TaFeOsAl in F4̄3m, cubic / DFT-r2SCAN / mean atomic volume 14 Å³/atom
Ag2S in Pn-3m, (210) surface / DFT-r2SCAN (remark: perhaps lowered by a distortion) / surface energy per unit area 0.3 J/m²
SnF3 in C2/c / derived from HSE06, and from the study of self-trapping (r2SCAN, with the carrier's self-interaction removed), with any spin-orbit correction / theoretical band gap (including any spin-orbit correction) minus the self-trapped hole level depth 1.86 eV
calcite-type AlBO₃ in R3̄c, rhombohedral, neutral V_O defect, O-rich regime / DFT-HSE06 / defect formation enthalpy ΔHf 7.0 eV
CaAuH in Cmcm, orthorhombic, (1 0 1) slab / DFT-r2SCAN / surface energy per unit area 0.6 J/m²
Nb₈Co₂Al₉ in P6̄m2, hexagonal / DFT-r2SCAN / G-modulus 109 GPa / tensile modulus 269 GPa
MgZn2Be2Te5 in I-4m2, (100) surface / DFT-r2SCAN / surface energy per unit area 0.3 J/m²
Zr₂Al₄C₅ in R3̄m, rhombohedral / DFT-r2SCAN / formation energy E_f of the most favorable swap defect between two different elements 3.06 eV
Mo₆N₇ in P6₃mc, hexagonal / DFT-r2SCAN / mean atomic volume 10 Å³/atom
Ni₂₃Ge₆Se₄ in Amm2, orthorhombic, (0 0 1) slab / r2SCAN+rVV10 / surface energy per unit area 0.5 J/m²
KDyP₂O₇·2H₂O in P2₁/c, monoclinic / DFT-r2SCAN / mean atomic volume 12 Å³/atom [experiment: volume 12.06 Å³/atom (293 K, diffraction)]
LiInO₂ in R3̄m, rhombohedral, (0001) slab / DFT-r2SCAN / ionization energy 4.6 eV